{"formula": "cubic perovskite O₃PbSn", "sg": "Pm3̄m, cubic", "case": "+1% uniaxial strain parallel to [001]", "expt.": "unstrained O3PbSn (Fd-3m): band gap = 2.8 eV (powder, UV-vis diffuse reflectance)", "xc": "vdW-DF-C09", "computed minimum direct band gap [eV]": 1.999}
{"formula": "K2Ag2SeTe", "sg": "P4mm", "xc": "DFT (PBE)", "computed minimum direct band gap [eV]": 0.628}
{"formula": "Nowotny–Juza LiPZn", "case": "+2.25% uniaxial strain parallel to [110]", "xc": "DFT (PBE)", "computed minimum direct band gap [eV]": 1.361}
{"formula": "HfN₈Si₅", "sg": "R3̄m, rhombohedral", "xc": "HSE06@PBE", "computed minimum direct band gap [eV]": 3.266}